DFT results

Crystal & Space group & System & Theory & Remark & Result & measured \\
\hline
ScHf3 & - & (0001) film, about 10 Å thick & DFT (PBEsol) & - & density of states within about 0.2 eV of the Fermi level 1.323 states/eV per atom & - \\
RuNi3N (010) & C2/m, no. 12 & 5.9 Å film & DFT (PBE) & - & density of states within about 0.2 eV of the Fermi level 1.288 states/eV per atom & - \\
SrLa & P-6m2, no. 187 & - & DFT (PBE) & - & density of states within about 0.2 eV of the Fermi level 1.689 states/eV per atom; mean Fermi velocity 2.314 10⁵ m/s & - \\
B19 TiAu & Pmma & (110) surface, 6.1 Å film & DFT (PBEsol) & - & density of states within about 0.2 eV of the Fermi level 1.090 states/eV per atom; spin polarisation near the Fermi level 22.32 %; largest spin moment on one atom 0.898 μB & - \\
2H-tantalum disulfide & - & 2D form, 4 layers & PBE+D3(BJ) & - & density of states within about 0.2 eV of the Fermi level 0.736 states/eV per atom & - \\
L12 Ni3Fe & - & - & DFT-LDA & - & density of states within about 0.2 eV of the Fermi level 0.808 states/eV per atom; mean Fermi velocity 2.975 10⁵ m/s; spin polarisation near the Fermi level -60.36 %; largest spin moment on one atom 2.747 μB & ordered moment 2.97 μB (for Fe, neutron diffraction) \\
Sc3CoC4 & Immm & (010) surface, 6.4 Å film & DFT (PBEsol) & - & density of states within about 0.2 eV of the Fermi level 0.660 states/eV per atom & - \\
TiSi & Cmmm & (010) surface, 8.4 Å film & DFT (PBEsol) & - & density of states within about 0.2 eV of the Fermi level 0.879 states/eV per atom & - \\
W5Re2 (110) & C2/m, no. 12 & 12.9 Å film & DFT (PBEsol) & - & density of states within about 0.2 eV of the Fermi level 0.871 states/eV per atom & - \\
WGeSi & Cmcm, no. 63 & - & DFT (PBE) & - & density of states within about 0.2 eV of the Fermi level 0.171 states/eV per atom & - \\
Ni2In3 & - & (0001) thin film, about 11 Å thick, with Si for the outermost In & PBEsol+SOC & doubtful & density of states within about 0.2 eV of the Fermi level 0.391 states/eV per atom & - \\
Heusler LiIrGa2 (110) & - & 4.3 Å film & DFT-LDA & - & density of states within about 0.2 eV of the Fermi level 0.400 states/eV per atom & - \\
Co2CuAl (001) & C2/c, no. 15 & 8.3 Å film & optB86b-vdW & - & density of states within about 0.2 eV of the Fermi level 1.047 states/eV per atom; spin polarisation near the Fermi level -48.12 %; largest spin moment on one atom 1.338 μB & - \\
yttrium phosphide (YP) & Fm-3m, no. 225 & (001) face, 22.4 Å film & PBE+SOC & - & density of states within about 0.2 eV of the Fermi level 0.096 states/eV per atom & - \\
nickel (Ni) & - & (001) thin film, about 9 Å thick, with Ru for the outermost Ni & DFT (PBEsol) & - & density of states within about 0.2 eV of the Fermi level 1.591 states/eV per atom; spin polarisation near the Fermi level -26.72 %; largest spin moment on one atom 0.483 μB & - \\
PdPt & P4/nmm & - & DFT (PBE) & - & density of states within about 0.2 eV of the Fermi level 1.846 states/eV per atom & - \\
NbReSi (10-10) & P-62m, no. 189 & 17.8 Å film & DFT (PBEsol) & - & density of states within about 0.2 eV of the Fermi level 0.560 states/eV per atom & - \\
TiNbO4 & - & (010) film, about 10 Å thick ({110} on the underlying tetragonal axes) & PW91 & - & density of states within about 0.2 eV of the Fermi level 0.557 states/eV per atom & - \\
ordered W0.6Mo0.4 & C2/m, no. 12 & - & DFT (PBE) & - & density of states within about 0.2 eV of the Fermi level 0.500 states/eV per atom & - \\
alpha-tantalum (110) & - & 11.6 Å film & DFT (PBEsol) & - & density of states within about 0.2 eV of the Fermi level 1.348 states/eV per atom & - \\
CsCl-type CoTi & - & - & DFT (PBE) & doubtful & density of states within about 0.2 eV of the Fermi level 1.002 states/eV per atom; spin polarisation near the Fermi level 26.32 % & - \\
VCoSi (010) & Pnma, no. 62 & 5.3 Å film & DFT (PBE) & - & density of states within about 0.2 eV of the Fermi level 1.473 states/eV per atom & - \\
PdTeSe & P3m1 & - & DFT (PBE) & - & density of states within about 0.2 eV of the Fermi level 0.438 states/eV per atom; mean Fermi velocity 5.917 10⁵ m/s & - \\
MgMnGe & - & (001) thin film, about 13 Å thick & DFT (PBE) & doubtful & density of states within about 0.2 eV of the Fermi level 0.562 states/eV per atom; spin polarisation near the Fermi level -35.05 % & - \\